r²SCAN run on Si7C (space group No. 38), (001) biaxial strain, ε = -3.6% finished: calculated band gap = 0.0 eV
r²SCAN run on ordered W0.5Mo0.5N (space group No. 25), under uniaxial strain of +0.75% in the [010] direction finished: calculated band gap = 0.0 eV
GGA-PBE run on FeCoNi2 (space group No. 216), under 6 GPa finished: calculated band gap = 0.0 eV
PBE+D3(BJ) run on Zr3STe5 (space group P3m1), -2% biaxial strain in the (0001) plane finished: calculated band gap = 0.0 eV
r²SCAN run on HS (space group P41212) finished: calculated band gap = 3.8 eV
HSE06@PBE run on Bi2Te3 (space group R-3m), +1.6% biaxial strain in the (0001) plane, other dimensions held finished: calculated band gap = 0.5 eV [lab value: unstrained Bi2Te3 (R-3m): band gap = 0.13 eV (298 K)]
HSE run on MgSnCSe (space group R3m) finished: calculated band gap = 0.2 eV
r²SCAN run on YScN2 (space group No. 123), under uniaxial strain of -4.5% in the [100] direction finished: calculated band gap = 0.2 eV
GGA-PBE run on ordered Hf0.5Ti0.5Ge0.5Si1.5 (space group No. 5), under uniaxial strain of -0.5% in the [100] direction finished: calculated band gap = 0.0 eV
optB88-vdW run on HfSnO4 (space group Cmmm) finished: calculated band gap = 2.5 eV
MS2 run on RuAl2 (space group No. 123) finished: calculated band gap = 0.0 eV [lab value: RuAl2 (Fddd): band gap = 0.3 eV (polycrystal, 95% dense, Arrhenius fit of resistivity above 500 K)]
GW (G0W0 from PBE) run on t-hafnium oxide, (001) biaxial strain, ε = -1% finished: calculated band gap = 6.3 eV [lab value: unstrained HfO2 (phase not stated): band gap = 5.68 eV]
r²SCAN run on SnWO5 (space group No. 25), under 8 GPa finished: calculated band gap = 0.4 eV
DFT-LDA run on WTaGe2Si2 (space group No. 123) finished: calculated band gap = 0.0 eV
GGA-PBEsol run on ordered TlMg0.5Zn0.5H3 (space group No. 225) finished: calculated band gap = 0.7 eV
GGA-PBEsol run on ordered In0.25Sc0.375Al0.375N (space group No. 6) finished: calculated band gap = 1.8 eV